Computed values

Crystal & Symmetry & Case & Functional & Formation energy [eV per atom] & lab value \\
\hline
Co-Ni-Ga compound Co$_2$NiGa$_3$ & P$\bar{3}$m1 & - & PBE & -0.28 & - \\
Heusler Co2TiSn & Fm-3m & - & r²SCAN & -0.37 & formation enthalpy = -154 kJ/mol (powder, 298 K, high-temperature direct synthesis calorimetry) \\
dolomite-type CaSn(BO$_3$)$_2$ & - & - & r²SCAN+rVV10 & -2.68 & - \\
La$_5$Sb$_3$Br & P6$_3$/mcm & - & r²SCAN+rVV10 & -1.46 & - \\
Zr$_3$N$_3$Br$_2$Cl & C2/m & - & r²SCAN+rVV10 & -2.03 & - \\
La-Ru-Al compound La$_2$Ru$_2$Al & C2/c & - & r²SCAN & -0.43 & - \\
Cu$_2$HfI$_6$ (copper hafnium iodide) & P$\bar{3}$ & - & rev-vdW-DF2 & -0.51 & - \\
K2PtH4 & P42/mnm & - & r²SCAN & -0.49 & - \\
LiSr$_4$N$_2$I$_3$ & R$\bar{3}$m & - & r²SCAN+rVV10 & -1.35 & - \\
wurtzstannite CZGS & - & - & r²SCAN & -0.56 & - \\
Mg-Tl-In compound Mg$_6$TlIn$_2$ & P$\bar{6}$2m & - & r²SCAN & -0.10 & - \\
NdMnSbO & P4/nmm & - & r²SCAN & -1.94 & - \\
niobium phosphide & Fm$\bar{3}$m & - & r²SCAN+rVV10 & -0.72 & - \\
MoRe$_2$AlSi (molybdenum rhenium aluminum silicide) & I4mm & - & r²SCAN & -0.27 & - \\
Mo-Cu-Al compound Mo$_2$CuAl$_5$ & P$\bar{4}$m2 & - & r²SCAN & -0.36 & - \\
Ca-Cu-Al compound Ca$_3$Cu$_7$Al$_2$ & C2/m & no spin & r²SCAN & -0.19 & - \\
PbCu$_2$O$_2$ (lead copper oxide) & C2/c & - & r²SCAN+rVV10 & -0.81 & - \\
Ru$_2$VSb (ruthenium vanadium antimonide) & Fm$\bar{3}$m & - & r²SCAN & -0.22 & - \\
Lu-Pt-In compound LuPtIn & P$\bar{6}$2m & - & r²SCAN & -1.09 & - \\
Mg-Ti-Mo-Cu compound MgTi$_3$Mo$_2$Cu$_2$ & P4/mmm & - & r²SCAN & -0.08 & - \\
LaRu2Ge2 & I4/mmm & - & r²SCAN & -0.74 & - \\
iridium monosilicide & P6$_3$/mmc & - & PBE & -0.53 & IrSi (Pnma): formation enthalpy = -134 kJ/mol (298 K) \\
Na$_4$MgHgF$_8$ (sodium magnesium mercury fluoride) & P2/m & - & r²SCAN+rVV10 & -2.87 & - \\
LuFe$_4$Ge$_2$ (lutetium iron germanide) & Pnnm & - & r²SCAN & -0.28 & - \\
zinc metaarsenite & P2$_1$/c & - & r²SCAN+D4 & -1.43 & - \\
BaYCu4 & Pmma & - & r²SCAN & -0.12 & - \\
bismuth sulfide iodide & P3m1 & - & r²SCAN+rVV10 & -0.46 & BiSI (Pnma): formation enthalpy = -121.7 kJ/mol, or -0.4204 eV/atom (powder, 298 K, EMF of concentration cells) \\
BiIrWO$_6$ (bismuth iridium tungsten oxide) & P2$_1$/c & - & r²SCAN & -1.60 & - \\
MgNi$_3$B$_2$ (magnesium nickel boride) & P6$_2$22 & - & r²SCAN & -0.39 & - \\
PaOS & P4/nmm & - & PBE & -2.68 & - \\
Pb$_2$OS & P4/nmm & - & HSE06+D3 & -0.76 & - \\
Ca-Pd-Ag compound Ca$_2$Pd$_2$Ag & Immm & - & r²SCAN & -0.61 & - \\